Computed values

We ran GGA-PBE on CoNi4Si10 (I4/mmm, tetragonal) (biaxial ε∥ = +0.5%, (001) plane) and found that its volume is 13.3 Å³/atom.

When RuSb4 (P21/c, monoclinic) is calculated with r²SCAN, the volume is 25.4 Å³/atom.

We ran DFT-LDA on TlScO2 (R-3m, rhombohedral) and found that its volume is 13.9 Å³/atom.

When CdZn4S5 (R3m, rhombohedral) is calculated with Stillinger-Weber (force field) (remark: without LO-TO splitting), the highest zone-center phonon is 463 cm-1.

When CrSi2 (P6422) (+2.4% uniaxial strain along [0001], other dimensions held) is calculated with HSEsol, the calculated smallest direct gap is 1.611 eV. Measurements on unstrained CrSi2 (P6222) find a smallest direct gap of 0.67 eV (optical absorption).

We ran GGA-PBEsol on Pb3CdTe4 (Imma) (-1.6% biaxial strain in the (100) plane) and found that its calculated band gap is 0.00 eV.

We ran DFT-LDA on Cd2PI (P3m1, trigonal) and found that its volume is 29.4 Å³/atom.

We ran DFT-LDA on BaCaSn2O6 (P4/mmm) (-1.6% biaxial strain in the (001) plane) and found that its strain normal to the (001) plane is 0.921 %.

We ran GFN1-xTB (tight binding) on Si5C4Ge (P3m1, trigonal) (remark: without LO-TO splitting) and found that its highest zone-center phonon is 776 cm-1.

We ran PW91 on wurtzite cadmium(II) selenide (P63mc, hexagonal) and found that its volume is 29.5 Å³/atom. Measurements on it find a volume of 28.05 Å³/atom (diffraction).

We ran PBE+D3(BJ) on NaIF2 (R-3m) and found that its calculated band gap is 2.19 eV.

We ran r2SCANh on InSc2BN4 (Cm) (+0.75% biaxial strain in the (010) plane) and found that its calculated smallest direct gap is 1.771 eV.

When PbHgS2 (R3m) is calculated with GGA-PBE, the hole mass (harmonic mean over directions) is 0.739 m_e.

We ran r²SCAN on Mg2SnS3 (Immm, orthorhombic) (remark: doubtful) and found that its electron effective mass is 0.28 m_e.

We ran PBE+D3(BJ) on CrO3 (Ama2) (+1.5% uniaxial strain along [001]) (remark: without LO-TO splitting) and found that its highest zone-center phonon is 1049 cm-1.

When Sr2ZrTiO6 (I4/m, tetragonal) (shear strain of +3.6% between the [100] and [001] directions) is calculated with rigid-ion Morse (force field), the energy relative to the unstrained cell is 4.850 meV/atom and the shear stress is 3.343 GPa.

We ran r²SCAN on Sc2Al3B3N8 (Pm, monoclinic) (at 8 gigapascals) and found that its longest distance from Sc to its first shell of neighbours is 2.263 Å and its change in volume is -3.522 %.

When Li4MoO4 (I4/m, tetragonal) is calculated with PET-OMat-S (machine-learned potential), the elastic constant C44 is 25.91 GPa, the Poisson's ratio (Hill average) is 0.302, the longitudinal speed of sound in a polycrystal is 6.050 km/s, the transverse speed of sound in a polycrystal is 3.223 km/s and the elastic Debye temperature is 487.6 K.

When ZrTiSiGe (Pm, monoclinic) is calculated with AM05, the density of states within about 0.2 eV of the Fermi level is 0.276 states/eV per atom.

We ran DFT-LDA on Hf3V2Se8Te2 (P3m1) and found that its calculated band gap is 0.00 eV.

When HfSiC2 (P63mc, hexagonal) is calculated with GGA-PBE (remark: doubtful), the hole mass (harmonic mean over directions) is 1.272 m_e.

We ran DFT-LDA on La3ScGe3 (P-6m2, hexagonal) (remark: doubtful) and found that its density of states within about 0.2 eV of the Fermi level is 0.401 states/eV per atom.

We ran PBE+D3(BJ) on rubidium cadmium tribromide (RbCdBr3) (Pm-3m, cubic) and found that its formation energy is -1.41 eV/atom. In experiments on RbCdBr3 (Pnma), the formation enthalpy is -727 kJ/mol, or -1.507 eV per atom (by solution calorimetry).

When AuAsS (Pnma, orthorhombic) is calculated with MACE-MPA-0 (machine-learned potential) (remark: doubtful: it relaxed to a cell whose proportions differ from the given one's by over 8%), the volume is 24.3 Å³/atom.

We ran B3LYP on Ba2ZrTiO6 (Fm-3m) (at 6 GPa) and found that its calculated band gap is 4.26 eV. As measured, Ba2ZrTiO6 (alloy, Pm-3m) at ambient pressure has a band gap of 3.3 eV (diffuse reflectance).

When InGaAl2O6 (R3, rhombohedral) (uniaxially strained by +1.5% along [11-20]) is calculated with SevenNet-0+D3(BJ) (machine-learned potential), the volume is 9.8 Å³/atom.

We ran GGA-PBEsol on Cd2Zn2S3Se (R3m, rhombohedral) (uniaxially strained by +1.5% along [0001]) and found that its hole mass (harmonic mean over directions) is 0.275 m_e, its energy relative to the unstrained cell is 1.392 meV/atom and its uniaxial stress, positive in tension is 1.420 GPa.

When Zn3SeTe2 (Cmc21, orthorhombic) (biaxial ε∥ = +3%, (001) plane) is calculated with GGA-PBE, the lattice constant a is 4.382 Å, the lattice constant b is 22.71 Å, the lattice constant c is 6.875 Å, the density is 5.149 g/cm³, the mean distance to the nearest neighbour is 2.602 Å and the shortest distance from Te to its first shell of neighbours is 2.650 Å.

When In4GaAlAs6 (Cm, monoclinic) (at 1 gigapascals) is calculated with DFT-LDA, the volume is 25.3 Å³/atom.

When SnGe (P63mc, hexagonal) is calculated with GGA-PBEsol (remark: doubtful: it includes the strain energy of another functional's geometry), the energy relative to the I-4m2 structure is -63.74 meV/atom.

We ran PET-OMAD-S (machine-learned potential) on In2AlPSb2 (P3m1, trigonal) and found that its formation energy is -0.10 eV/atom.

When Bi2CuSn (Pm, monoclinic) (lattice fixed to that of In2CuSn) is calculated with DFT-LDA (remark: doubtful), the mean Fermi velocity is 8.981 10⁵ m/s.